DFT results

According to DFT-PBE, orthorhombic MoNi6Rh2 [Immm, No. 71] has a cell volume per atom of 12.1 A^3/atom.
According to DFT (r2SCAN), orthorhombic DyNiSn [Pnma, No. 62] has a cell volume per atom of 20.1 A^3/atom. In the lab, it shows a volume of 20.26 Å³/atom (diffraction).
At the r2SCAN+U level, tetragonal MnF3 [I4/mcm, No. 140] shows a cell volume per atom of 13.9 A^3/atom. Experimentally, MnF3 (C2/c) has a volume of 12.55 Å³/atom (diffraction).
At the DFT-PBE level, rhombohedral CsBiS2 [R-3m, No. 166] shows a cell volume per atom of 31.3 A^3/atom.
At the r2SCAN+rVV10 level, monoclinic Tl4GeTe4 [P21, No. 4] (spin polarization neglected) shows a cell volume per atom of 34.5 A^3/atom.
According to r2SCAN+U, orthorhombic CoPa2O6 [Immm, No. 71] has a cell volume per atom of 12.3 A^3/atom.
At the r2SCAN+rVV10 level, rhombohedral Th2AsI2 [R-3m, No. 166] shows a cell volume per atom of 33.9 A^3/atom.
At the r2SCAN+rVV10 level, Cs5Rb3Ca4Cl16 [Pmc21] shows a cell volume per atom of 34.3 A^3/atom.
At the DFT (r2SCAN) level, WBe2C2 [P-3m1] shows a cell volume per atom of 8.1 A^3/atom.
At the DFT-PBE level, tetragonal Sr5In3 [I4/mcm, No. 140] shows a cell volume per atom of 40.0 A^3/atom. When it is measured, the volume is 39.25 Å³/atom (diffraction).
According to DFT-PBE, LiSr2AlO4 [Cmc21] has a cell volume per atom of 13.9 A^3/atom.
At the DFT (r2SCAN) level, rhombohedral Li2Cu3Al [R-3m, No. 166] shows a cell volume per atom of 14.0 A^3/atom.
At the DFT (r2SCAN) level, Rb3BP2 [C2/c] shows a cell volume per atom of 32.6 A^3/atom. As measured, it has a volume of 32.33 Å³/atom (diffraction).
According to DFT (r2SCAN), monoclinic AgMnO2 [C2/m, No. 12] has a cell volume per atom of 12.5 A^3/atom.
According to DFT-PBE, Ca8Ni [Fm-3m] has a cell volume per atom of 38.2 A^3/atom.
At the r2SCAN+U level, monoclinic LiNi4O5 [C2/m, No. 12] shows a cell volume per atom of 8.9 A^3/atom.
According to DFT (r2SCAN), hexagonal LiRhB [P63/mmc, No. 194] has a cell volume per atom of 13.4 A^3/atom.
At the r2SCAN+U level, orthorhombic CeRe2O7 [Cmcm, No. 63] shows a cell volume per atom of 12.7 A^3/atom.
At the rev-vdW-DF2 level, tetragonal PdTeI [P42/mmc, No. 131] shows a cell volume per atom of 29.5 A^3/atom.
At the hybrid DFT (HSE06) level, trigonal CaZn2As2 [P-3m1, No. 164] shows a cell volume per atom of 21.1 A^3/atom. In the lab, CaZn2As2 (P-3m1) shows a volume of 21.03 Å³/atom (diffraction).
According to DFT (r2SCAN), Li2PtH4 [P4/mmm] has a cell volume per atom of 9.3 A^3/atom.
According to r2SCAN+U+rVV10, orthorhombic Rb2MnF5 [Cmc21, No. 36] has a cell volume per atom of 18.4 A^3/atom.
At the DFT (r2SCAN) level, LaNiAsN [P4/nmm] shows a cell volume per atom of 18.4 A^3/atom.
According to r2SCAN+rVV10, orthorhombic NaAu3S2 [Ibam, No. 72] has a cell volume per atom of 22.5 A^3/atom.